DFT results

orthorhombic magnesium silver fluoride Mg2AgF5 [Cmcm, no. 63], +1% equibiaxial strain in (001) | r2SCAN+D4 | atomic volume: 12 Å^3/atom
Eu2CdAsSb [Cmc21] | PET-OMat-S (machine-learned potential) | bulk modulus K: 38 GPa
monoclinic Si2H2Cl4 [P21/c, no. 14] | HSE06+D3 | theoretical Eg (direct): 5.853 eV
tetragonal Mg4Sc5Ni intermetallic [P4/mmm, no. 123], under uniaxial strain of +2% in the [001] direction | vdW-DF-C09 | atomic volume: 21 Å^3/atom
orthorhombic ordered In0.5Al0.5As0.5Sb0.5 [Pmc21, no. 26], same cell size and shape as InAlPSb | r²SCAN | bulk modulus K: 72 GPa
monoclinic bismuth tantalum telluride BiTaTe4 [C2/m, no. 12] | LAK | DOS near EF (about ±0.2 eV): 0.251 states/eV per atom
tetragonal KCoF3 (potassium cobalt fluoride) [P4/mmm, no. 123], under uniaxial strain of +1.5% in the [001] direction | r²SCAN | lattice constant a: 4.007 Å | unit-cell parameter c: 4.122 Å | calculated density: 3.889 g/cm3 | mean nearest-neighbor separation: 2.181 Å | shortest K nearest-neighbour distance: 2.834 Å | largest K–ligand distance in the first coordination shell: 2.875 Å [expt.: unstrained KCoF3 (cubic perovskite, Pm-3m): density 3.821 g/cm³ (298 K, X-ray density)]
orthorhombic BaAu intermetallic [Pnma, no. 62], under uniaxial strain of +1.5% in the [010] direction | LDA | atomic volume: 31 Å^3/atom [expt.: unstrained BaAu (Pnma): volume 32.83 Å³/atom (diffraction)]
tetragonal Sc4CGa2 [I4/mmm, no. 139] | LDA | DOS near EF (about ±0.2 eV): 0.442 states/eV per atom
hexagonal SnC (tin carbide) [P63mc, no. 186], under uniaxial strain of -1.6% in the [11-20] direction | LDA | atomic volume: 16 Å^3/atom
trigonal RuCo2NiAl2 intermetallic [P3m1, no. 156], P = 5 GPa | LDA | DOS near EF (about ±0.2 eV): 1.050 states/eV per atom | near-EF spin polarization: 7.56 % | maximum local spin moment: 0.271 μB
Cd2In3MnS8 [R-3m] | LDA | magnetic moment: 0.2 Bohr magnetons per atom
hexagonal RhCo6Pt intermetallic [P-6m2, no. 187] | PET-OMat-S (machine-learned potential) | bulk modulus K: 113 GPa
C15 ScIr2 [Fd-3m] | CHGNet 0.3.0 (machine-learned potential) | Hill-averaged shear modulus GH: 38.27 GPa | VRH Young's modulus: 108.7 GPa | elastic modulus C11: 256.6 GPa | elastic modulus C12: 212.6 GPa | elastic modulus C44: 55.44 GPa | Poisson's ratio νH in the Hill approximation: 0.420
double perovskite CoCa2TeO6, alternating spin-up and spin-down (001) planes | HSE | magnetic moment: 0.0 Bohr magnetons per atom
Pb4SnSe2Te3 [R-3m] | PET-OMat-S (machine-learned potential) (remark: without LO-TO splitting) | highest optical phonon frequency at Γ: 142 1/cm
monoclinic RhTeCl [C2/m, no. 12] | SCAN (remark: doubtful: it includes the strain energy of another functional's geometry) | E_form: -0.7 eV/atom
C15 Co2Ta [Fd-3m, no. 227] | GGA-PBEsol | atomic volume: 12 Å^3/atom [expt.: volume 12.59 Å³/atom (diffraction)]
cubic barium stannate, P = 2 GPa | vdW-DF2 | bulk modulus K: 128 GPa [expt.: BaSnO3 (cubic perovskite, Pm-3m): bulk modulus 176 GPa (powder, 300 K, high-pressure synchrotron x-ray diffraction)]
triclinic platinum tantalum telluride PtTa2Te6 [P-1, no. 2] | r2SCAN+D3(BJ) | E_form: -0.4 eV/atom
TiFe2Al [P4/mmm], -2.25% biaxial strain in the (100) plane, other dimensions held | r²SCAN | DOS near EF (about ±0.2 eV): 0.853 states/eV per atom | Fermi-surface average of vF: 2.214 10⁵ m/s | near-EF spin polarization: -69.63 % | maximum local spin moment: 0.468 μB | strain-induced change in total energy: 17.87 meV per atom | mean in-plane stress σ∥ (positive = tensile): -11.38 GPa
orthorhombic cobalt nickel silicide CoNi5Si6 [Pmm2, no. 25] | r²SCAN | DOS near EF (about ±0.4 eV): 0.257 states/eV per atom
hexagonal calcium palladium arsenide CaPdAs [P-6m2, no. 187] | GW (G₀W₀@PBEsol) | DOS near EF (about ±0.2 eV): 0.426 states/eV per atom | Fermi-surface average of vF: 6.434 10⁵ m/s
Ta2WVS8 [P3m1] | r2SCAN+rVV10 (remark: doubtful) | DOS near EF (about ±0.4 eV): 0.390 states/eV per atom | near-EF spin polarization: -6.00 %
trigonal Co2NiAl3 intermetallic [P3m1, no. 156] | LDA | DOS near EF (about ±0.2 eV): 0.857 states/eV per atom | near-EF spin polarization: -42.79 % | maximum local spin moment: 1.704 μB | MAE (positive for easy axis): 0.030 meV per atom | MCA energy density (+ easy axis, − easy plane): 0.372 MJ/m³ | μ_orb of the most magnetic element: 0.096 μB
triclinic cadmium hafnium tin oxide Cd4Hf3SnO12 [P-1, no. 2], under uniaxial strain of +3% in the [001] direction | r²SCAN | atomic volume: 13 Å^3/atom
TaW6Al [R-3m] | r²SCAN | elastic modulus C33: 463.9 GPa | elastic modulus C44: 96.55 GPa | Poisson's ratio νH in the Hill approximation: 0.320 | polycrystalline longitudinal elastic wave velocity vl: 4.981 km/s | transverse elastic wave velocity in the polycrystal: 2.564 km/s | θD from elastic constants: 339.4 K
monoclinic CoPt3Fe4 intermetallic [C2/m, no. 12] | HSE | magnetic moment: 2.0 Bohr magnetons per atom
Ru6Rh6CuNi3 [Fmm2] | SevenNet-l3i5 (machine-learned potential) | bulk modulus K: 255 GPa
Ga2TeSe [P3m1] | evGW0@r2SCAN | theoretical Eg (direct): 1.566 eV [expt.: GaTe0.5Se0.5 (alloy, monoclinic, C2/m): band gap 1.8 eV (nanostructure, photoluminescence)]
AgInSeTe [R3m], +2.4% biaxial strain in the (0001) plane | LAK (remark: doubtful) | Fermi-surface average of vF: 3.213 10⁵ m/s
orthorhombic cobalt rhenium selenide CoReSe4 [Cmmm, no. 65] | PET-OMAD-S (machine-learned potential) | atomic volume: 19 Å^3/atom